Computed values

hexagonal LaBr3 [P63/m] by GGA-PBE -> volume 32.3 Å³/atom; vs experimental value: volume = 30.98 Å³/atom (diffraction)
HfTiC [R3m], +1% biaxial strain in the (10-10) plane by GGA-PBE -> volume 15.1 Å³/atom
rutile TiO2, -1% uniaxial strain along [100] by Buckingham (force field) -> volume 10.1 Å³/atom; vs experimental value: unstrained TiO2 (P42/mnm): volume = 10.39 Å³/atom (diffraction)
BaCaTi2O6 [#44] by MACE-MPA-0 (machine-learned potential) -> volume 12.8 Å³/atom
PbSnSeTe [#123], +3% biaxial strain in the (001) plane by MACE-MPA-0 (machine-learned potential) -> volume 33.5 Å³/atom
PbCdSSe [#186], -2.25% uniaxial strain along [0001] by GGA-PBE -> volume 29.3 Å³/atom
WNbO4 [#14] by MACE-MPA-0 (machine-learned potential) (remark: doubtful: it relaxed to a cell whose proportions differ from the given one's by over 8%) -> volume 12.8 Å³/atom
NiAs-type SnCu, at 6 GPa by GGA-PBE -> volume 18.1 Å³/atom; vs experimental value: SnCu (P63/mmc) at ambient pressure: volume = 19.33 Å³/atom (diffraction)
GeSi5 [Imm2], +3% uniaxial strain along [001] by GGA-PBE -> volume 21.2 Å³/atom
Co2NiSi6 [#164], +2.4% biaxial strain in the (11-20) plane by GGA-PBE -> volume 13.3 Å³/atom
Ir4CoCu4Al7 [Cmm2], -2.25% biaxial strain in the (100) plane by DFT-LDA -> volume 12.5 Å³/atom
SiSn [#187] by r2SCAN meta-GGA -> volume 27.1 Å³/atom
HfZrBr4Cl4 [#3] by PBE+D3(BJ) -> volume 30.1 Å³/atom
Al2O3 [#36] by rSCAN -> volume 13.1 Å³/atom; vs experimental value: Al2O3 (R-3c): volume = 8.47 Å³/atom (diffraction)
cubic CsPbBr3 by SCAN -> volume 41.4 Å³/atom; vs experimental value: volume = 40.45 Å³/atom (diffraction)
HfZrSn2Se8 [C2], -2% biaxial strain in the (010) plane by GGA-PBEsol -> volume 29.6 Å³/atom
SnSiS2F2 [#31] by DFT-LDA -> volume 19.2 Å³/atom
SrCaTi2O6 [#63] by GGA-PBEsol -> volume 11.4 Å³/atom
zinc-blende InSb [F-43m] by DFT-LDA -> volume 33.7 Å³/atom; vs experimental value: volume = 33.98 Å³/atom (diffraction)
TiSiO4 [#109] by GGA-PBEsol -> volume 9.1 Å³/atom
Ga3AlAs4 [#38], -1.5% uniaxial strain along [001] by GGA-PBE -> volume 23.7 Å³/atom
Sc2NF2Br [#187] by DFT-LDA -> volume 13.9 Å³/atom
MnZrO3 [#161], -3% biaxial strain in the (0001) plane by rigid-ion Morse (force field) -> volume 12.0 Å³/atom
Pr3Ni2Ga2 [Pbcm] by GGA-PBE -> volume 22.0 Å³/atom
Ru4GeSi3 [#146], +1.2% biaxial strain in the (11-20) plane by PET-MAD-S 1.6+D3(BJ) (machine-learned potential) -> volume 13.4 Å³/atom
Nb6WC2N5 [#156] by MACE-MPA-0 (machine-learned potential) -> volume 11.0 Å³/atom
MgAl3 [#65], +3% biaxial strain in the (001) plane by GGA-PBEsol -> volume 18.0 Å³/atom
Li2RhGa [F-43m] by MACE-MPA-0 (machine-learned potential) -> volume 13.6 Å³/atom; vs experimental value: volume = 13.72 Å³/atom (diffraction)
CuGaSiO4 [#9], +0.5% biaxial strain in the (001) plane by SevenNet-l3i5 (machine-learned potential) (remark: doubtful: it relaxed to a cell whose proportions differ from the given one's by over 8%) -> volume 11.8 Å³/atom
AgCu5Sn2 [#6], +2.4% uniaxial strain along [001] by SevenNet-0 (machine-learned potential) -> volume 15.4 Å³/atom
Mg5S3SeTe [#44] by DFT-LDA -> volume 25.0 Å³/atom
Sn2ZnSe3 [P-3m1] by GGA-PBE -> volume 24.9 Å³/atom